Simulation summary

crystal; space group; method; remark; ΔH_f [eV/atom]; measured
cubic Na₂OsZnC₆N₆; Fm3̄m; r2SCAN; -; -0.1; -
rhombohedral InBiTe₂; R3m; r2SCAN; -; -0.3; -
MnCoTe; F-43m; PBEsol; -; -0.1; -
trigonal RbHgInF₆; P312; PBEsol; -; -2.2; -
rhombohedral MgSc₂Te₄; R3̄m; r2SCAN+rVV10+SOC; -; -1.3; -
rhombohedral Ga₃AlN₂Sb₂; R3m; PBEsol; -; 0.1; -
tetragonal Sc₃HfCu₂; P4/mmm; PBEsol; -; -0.2; -
Al4SbP3; P21; r2SCAN+D3(BJ)-ATM; -; -0.4; -
triclinic Al₄Te₄BrClI₂; P1; r2SCAN+D3(BJ)-ATM; -; -0.9; -
YIrH6; R-3m; RPA@r2SCAN; -; -0.4; -
monoclinic SnO₂; Cc; PBEsol; -; -1.3; SnO2 (P42/mnm): formation enthalpy -138.7 kcal/mol (298 K, CO/CO2 equilibrium)
hexagonal IrGe; P6₃/mmc; HSE06; doubtful: it includes the strain energy of another functional's geometry; -0.4; IrGe (Pnma): formation enthalpy -66.21 kJ/mol (direct synthesis calorimetry)
orthorhombic ordered SnSe₀.₈Te₀.₂; Immm; LDA; doubtful: it includes the strain energy of another functional's geometry; -0.4; -
monoclinic Y₄BiP₂Se; P2/m; AM05; doubtful: it includes the strain energy of another functional's geometry; -1.5; -
defect zinc blende Si₃P₄; -; r2SCAN; -; -0.1; -
W4MoC4; I4/m; r2SCAN; -; 0.1; -
cubic Ag₂Sb; Fm3̄m; BEEF-vdW; -; 0.1; -
tetragonal Cu₂PtNiAl₂; P4mm; PBEsol; -; -0.3; -
cubic Ti₆In₂N; Fm3̄m; r2SCAN-L; -; -0.6; -
orthorhombic Zr₄SiGe₃Te₂Se₂; Fmm2; HSE06; -; -1.0; -
Na3AgI3Br; Pm-3m; r2SCAN+D3(BJ); -; -1.4; -
rhombohedral Zr₂VGa₃; R3̄m; r2SCAN; -; -0.5; -
ScIr2Ga2; I4/mmm; OFR2; -; -0.6; -
Hf2N2Se; P-3m1; PBEsol; -; -1.8; -